- HfCo4Si2 in #136: r²SCAN site magnetic moment (max.) 1.47 μB, net magnetization 0.73 T, abs(P(E_F)) 22 %, min(E_non-FM) − E_FM 17 meV per magnetic atom
- Ag2FeS3 in #9: r²SCAN site magnetic moment (max.) 3.28 μB, net magnetization 0.00 T, abs(P(E_F)) 0.00 %, min(E_non-FM) − E_FM -44 meV per magnetic atom
- Fe2VGa in #225: r2SCAN+rVV10 site magnetic moment (max.) 2.14 μB, net magnetization 0.00 T, abs(P(E_F)) 0.00 %
- UReB4 in #174: r²SCAN (remark: the magnetic order is undecided) site magnetic moment (max.) 1.60 μB, net magnetization 0.00 T, abs(P(E_F)) 0.00 %, min(E_non-FM) − E_FM -4 meV per magnetic atom
- Ni7Ga16CrS32 in #12: r2SCAN+rVV10 (remark: the magnetic order is undecided) site magnetic moment (max.) 3.14 μB, net magnetization 0.00 T, min(E_non-FM) − E_FM -23 meV per magnetic atom
- Yb2HfTa2C5 in #10: r²SCAN (remark: the magnetic order is undecided) site magnetic moment (max.) 0.36 μB, net magnetization 0.00 T, abs(P(E_F)) 0.00 %, min(E_non-FM) − E_FM -1 meV per magnetic atom
- CuRhVO6 in #113: r²SCAN site magnetic moment (max.) 0.81 μB, net magnetization 0.00 T, abs(P(E_F)) 0.00 %, min(E_non-FM) − E_FM -56 meV per magnetic atom
- Ti5W7O20(PO4)8 in P-1: r2SCAN+U (remark: the magnetic order is undecided) site magnetic moment (max.) 0.66 μB, net magnetization 0.02 T, min(E_non-FM) − E_FM 0.0 meV per magnetic atom
- Bi4Mn6O19 in I23: SCAN site magnetic moment (max.) 2.31 μB, net magnetization 0.58 T, abs(P(E_F)) 100 %, min(E_non-FM) − E_FM 22 meV per magnetic atom
- Pa2Ni9P in #187: r²SCAN (remark: the magnetic order is undecided) site magnetic moment (max.) 0.16 μB, net magnetization 0.06 T, abs(P(E_F)) 26 %, min(E_non-FM) − E_FM 1 meV per magnetic atom
- MnTa3O6 in #182: r²SCAN site magnetic moment (max.) 4.25 μB, net magnetization 0.46 T, abs(P(E_F)) 24 %, min(E_non-FM) − E_FM 5 meV per magnetic atom
- Nd2NiO4 in #71: r2SCAN+U (remark: 4f moments left out) site magnetic moment (max.) 1.59 μB, net magnetization 0.00 T, min(E_non-FM) − E_FM -131 meV per magnetic atom [experimental value: Nd2NiO4 (low-temperature tetragonal (LTT) Ruddlesden-Popper, P42/ncm): ordered moment = 3.2 μB (powder, for Nd, 1.5 K, earlier experiment)]
- Y3Fe3Sc2O12 garnet: r2SCAN+U site magnetic moment (max.) 3.76 μB, net magnetization 0.00 T, min(E_non-FM) − E_FM -15 meV per magnetic atom
- LiNi3Al2 in #164: r²SCAN (remark: the magnetic order is undecided) site magnetic moment (max.) 0.26 μB, net magnetization 0.12 T, abs(P(E_F)) 34 %, min(E_non-FM) − E_FM 1 meV per magnetic atom
- Ba7Fe8CrAs16O44 in #6: r2SCAN+U (remark: the magnetic order is undecided) site magnetic moment (max.) 3.73 μB, net magnetization 0.04 T, min(E_non-FM) − E_FM -171 meV per magnetic atom
- Ba6SrCuSn8O24 in #38: r2SCANh (remark: the magnetic order is undecided) site magnetic moment (max.) 0.68 μB, net magnetization 0.02 T, min(E_non-FM) − E_FM 0.0 meV per magnetic atom
- Cs15Ca16CrI16Br32 in #8: r2SCAN0 (remark: the magnetic order is undecided) site magnetic moment (max.) 4.22 μB, net magnetization 0.02 T
- LaCo9Si4 in #140: r²SCAN site magnetic moment (max.) 1.66 μB, net magnetization 0.68 T, abs(P(E_F)) 45 %, min(E_non-FM) − E_FM 21 meV per magnetic atom
- La2NdCuAl2O9 in #74: r²SCAN (remark: 4f moments left out) site magnetic moment (max.) 0.81 μB, net magnetization 0.00 T, min(E_non-FM) − E_FM -165 meV per magnetic atom
- MoGa31Sn8Sb16Te7I in #8: r2SCAN+rVV10 (remark: the magnetic order is undecided) site magnetic moment (max.) 2.50 μB, net magnetization 0.00 T, abs(P(E_F)) 0.00 %, min(E_non-FM) − E_FM -3 meV per magnetic atom
- Ba2Y2Ni4Ir3H2 in C2/m: r²SCAN (remark: the magnetic order is undecided) site magnetic moment (max.) 0.16 μB, net magnetization 0.00 T, abs(P(E_F)) 0.00 %, min(E_non-FM) − E_FM -0.8 meV per magnetic atom
- YBi22MoAs8Te24 in #8: r2SCAN+rVV10 (remark: the magnetic order is undecided) site magnetic moment (max.) 2.03 μB, net magnetization 0.02 T, min(E_non-FM) − E_FM 1 meV per magnetic atom
- CsNi6Pd9S2 in #147: r²SCAN (remark: the magnetic order is undecided) site magnetic moment (max.) 0.95 μB, net magnetization 0.29 T, abs(P(E_F)) 47 %, min(E_non-FM) − E_FM 0.0 meV per magnetic atom
- Pd22Se3 in #21: r²SCAN (remark: the magnetic order is undecided) site magnetic moment (max.) 0.45 μB, net magnetization 0.15 T, abs(P(E_F)) 46 %, min(E_non-FM) − E_FM 0.0 meV per magnetic atom
- Cr2AlB2 MAB phase: r²SCAN site magnetic moment (max.) 0.76 μB, net magnetization 0.00 T, abs(P(E_F)) 0.00 %, min(E_non-FM) − E_FM -5 meV per magnetic atom
- Sr7CuPd8F48 in #1: r²SCAN (remark: the magnetic order is undecided) site magnetic moment (max.) 0.74 μB, net magnetization 0.01 T
- Sr7Sc16CrSe32 in #2: HSEsol (remark: the magnetic order is undecided) site magnetic moment (max.) 3.69 μB, net magnetization 0.03 T
- Sc2Ni21B6 in #225: r²SCAN site magnetic moment (max.) 0.42 μB, net magnetization 0.04 T, abs(P(E_F)) 13 %, min(E_non-FM) − E_FM 5 meV per magnetic atom
- Ti2FePd in Fm-3m: r²SCAN site magnetic moment (max.) 2.13 μB, net magnetization 0.02 T, abs(P(E_F)) 45 %, min(E_non-FM) − E_FM 91 meV per magnetic atom
- TiV2Tc2 in #166: r²SCAN site magnetic moment (max.) 1.30 μB, net magnetization 0.00 T, abs(P(E_F)) 0.00 %, min(E_non-FM) − E_FM -47 meV per magnetic atom
- GdBi3O6 in #15: r²SCAN site magnetic moment (max.) 6.86 μB, net magnetization 0.00 T, min(E_non-FM) − E_FM -1 meV per magnetic atom
- Na7EuBe8SiO4(AsO4)7 in I-4: r²SCAN (remark: the magnetic order is undecided) site magnetic moment (max.) 6.74 μB